DFT results

When YO2 (P21/c) is measured, the volume is 17.16 Å³/atom (diffraction). According to r2SCAN, tetragonal YO₂ in P4₂/mnm, No. 136 has a volume of 15.7 Å³/atom. At the r2SCAN level, AuSnSb in F-43m shows a volume of 26.1 Å³/atom. According to CHGNet 0.3.0 (machine-learned potential), orthorhombic Ba₅SrTi₄O₁₄ in Amm2, No. 38 ([001] axis strained uniaxially by +0.5%) has a volume of 14.6 Å³/atom. When BaCu3O4 (Cmmm) is measured, the volume is 14.80 Å³/atom (diffraction). At the PBEsol level, cubic BaCu₃O₄ in Pm3̄n, No. 223 shows a volume of 12.3 Å³/atom. According to SG4, Ir2As3N in P21 has a volume of 15.4 Å³/atom. At the PET-OMat-S (machine-learned potential) level, cubic Sc₆MgZnO₂ in Fm3̄m, No. 225 shows a volume of 17.5 Å³/atom. According to rVV10, monoclinic MnIrO₄ in P2/m, No. 10 has a volume of 11.5 Å³/atom. At the r²SCAN+D3(BJ) level, tetragonal HfTe in P4/nmm, No. 129 shows a volume of 24.6 Å³/atom. Experimentally, unstrained SnSe (Fm-3m) has a volume of 27.27 Å³/atom (diffraction). According to r2SCAN, tetragonal tin monoselenide in I4/m, No. 87 (+1.6% (001) biaxial strain) has a volume of 35.1 Å³/atom. At the SevenNet-0 (machine-learned potential) level, Ti3Ni4Ge2Si2 in Immm shows a volume of 13.3 Å³/atom. According to r2SCAN, rhombohedral In₄AlP₄Sb in R3m, No. 160 has a volume of 26.3 Å³/atom. At the PET-OMat-S (machine-learned potential) level, monoclinic Au₂Ni₃B₂ in C2/m, No. 12 shows a volume of 11.2 Å³/atom. At the r²SCAN+SOC level, Cs2InI5 in P4/mmm shows a volume of 52.0 Å³/atom. According to r2SCAN, tetragonal BaAg₂CuF₈ in I4̄, No. 82 (under 5 GPa pressure) has a volume of 13.0 Å³/atom. According to PET-OMat-S (machine-learned potential), tetragonal Fe₄CoGa₅ in P4/mmm, No. 123 has a volume of 12.1 Å³/atom. At the LDA level, C4F6 in R-3m (at 6 GPa) shows a volume of 9.9 Å³/atom.